- Ti5Al2 (C2/m, No. 12), at 3 GPa: EAM (force field) (remark: doubtful: it relaxed to a cell whose proportions differ from the given one's by over 8%) volume 16.7 Å³ per atom
- Pb2AlNbO6 (Fm-3m, No. 225): SevenNet-0 (machine-learned potential) volume 12.5 Å³ per atom
- Pb2CaMoO6 (C2/m): HISS calculated band gap 2.72 eV
- RbLi2Bi (Fm-3m, No. 225): DFT-PBEsol formation energy -0.40 eV per atom
- nickel diphosphide (Pnnm, No. 58): DFT-HSE06 calculated band gap 0.00 eV [experimental value: NiP2 (C2/c): optical gap 0.73 eV (298 K)]
- Sc4PS4 (I4/m, No. 87): SCAN formation energy -2.04 eV per atom
- In2Al3P4Sb (R3m, No. 160): mBEEF hole mass (harmonic mean over directions) 0.301 m_e
- cubic perovskite strontium ferrate(IV) (Pm-3m, No. 221): DFT-r2SCAN (remark: without LO-TO splitting) highest zone-center phonon frequency 536 cm⁻¹ [experimental value: highest zone-centre phonon 559 cm⁻¹ (cubic perovskite, 300 K, far-infrared ellipsometry)]
- Hf3Ru2Ni (P4/mmm, No. 123): optB88-vdW (remark: doubtful: it includes the strain energy of another functional's geometry) formation energy -0.67 eV per atom
- FrRb3TeSe (I2_12_12_1, No. 24): r2SCAN+rVV10 volume 48.9 Å³ per atom
- RbLiSnCl6 (P312), at 1 GPa: DFT-PBEsol static dielectric constant 5.8
- ordered Si0.5Ge0.5 (P-3m1, No. 164): vdW-DF-cx energy relative to the zinc blende structure 8.94 meV/atom
- CaAg3Ga2 (Cmmm, No. 65), ε_biax = +2% in the (001) plane, all other strains zero: DFT-HSE06 density of states within about 0.2 eV of the Fermi level 0.290 states/eV per atom, mean in-plane stress, positive in tension 2.645 GPa
- M-yttrium tantalate: DFT-HSE06 calculated smallest direct gap 5.914 eV [experimental value: optical gap 5.0 eV (single crystal, absorption edge from Tauc plots of polarized transmittance)]
- Sr3Sb2O8 (R-3m, No. 166): DFT-r2SCAN mean electron effective mass 0.41 electron masses
- Nb2Tl (I4/mmm): HISS (remark: without LO-TO splitting) highest zone-center phonon frequency 223 cm⁻¹
- TiNi2 (Fd-3m, No. 227), ε_[001] = +1.6%, uniaxial: DFT-HSE06 density of states within about 0.2 eV of the Fermi level 0.549 states/eV per atom, energy relative to the unstrained cell 2.177 meV/atom, uniaxial stress, positive in tension 3.548 GPa
- CdZn5O6 (Pmm2, No. 25): PET-OMAD-S (machine-learned potential) mean lattice thermal conductivity at 300 K 14.31 W/(m K), mean lattice thermal conductivity at 300 K with a single isotope of each element 15.21 W/(m K)
- CdHg3SSeTe2 (Cm, No. 8): DFT-r2SCAN mean distance from the Hg site to its 4 nearest neighbours 2.739 Å
- double perovskite barium indium tantalate: DD-r2SCANH calculated band gap 6.86 eV
- Zr3CuPtNiAl3 (P-6): DFT-PBEsol resistivity at 300 K 57.8 μΩ cm
- cupric oxide (P4_2/mmc, No. 131), -2.4% uniaxial deformation along [100], cell otherwise fixed: DFT-r2SCAN lowest optical phonon at the zone centre (negative if imaginary) 173.2 cm⁻¹
- ordered Na0.75Li1.25S (Pm, No. 6): DFT-r2SCAN formation energy -1.36 eV per atom
- GeSiS4 (I-4): DFT-r2SCAN volume 23.2 Å³ per atom
- perovskite potassium zinc fluoride, ε_biax = +3% in the (001) plane, all other strains zero: DFT-PBEsol energy relative to the unstrained cell 10.87 meV/atom, mean in-plane stress, positive in tension 4.719 GPa
- rutile-type iridium oxide: PET-MAD-S 1.6 (machine-learned potential) volume 10.6 Å³ per atom [experimental value: volume 10.68 Å³/atom (diffraction)]
- TiTaC (R3m): DFT-r2SCAN (remark: without LO-TO splitting) highest zone-center phonon frequency 676 cm⁻¹
- V6Al2C (Immm, No. 71): DFT-r2SCAN density of states within about 0.2 eV of the Fermi level 0.578 states/eV per atom, shear modulus (Hill average) 85.23 GPa, Young's modulus (Hill average) 223.0 GPa, Poisson's ratio (Hill average) 0.308, longitudinal speed of sound in a polycrystal 7.609 km/s, transverse speed of sound in a polycrystal 4.004 km/s
- Ti2PtIrCu2Al2 (P-4m2, No. 115): SevenNet-0 (machine-learned potential) (remark: doubtful: it relaxed to a cell whose proportions differ from the given one's by over 8%) formation energy -0.72 eV per atom
- Ta3Co2Cu (P-3m1): DFT-PBEsol elastic constant C33 361.0 GPa, elastic constant C44 37.01 GPa, Poisson's ratio (Hill average) 0.386, longitudinal speed of sound in a polycrystal 4.508 km/s, transverse speed of sound in a polycrystal 1.945 km/s, elastic Debye temperature 271.3 K
- IrNiCuAl3 (P4mm, No. 99): rev-vdW-DF2 volume 12.9 Å³ per atom
- AgBS2 (C2/c, No. 15): PBEsol+D3(BJ) hole mass (harmonic mean over directions) 0.770 m_e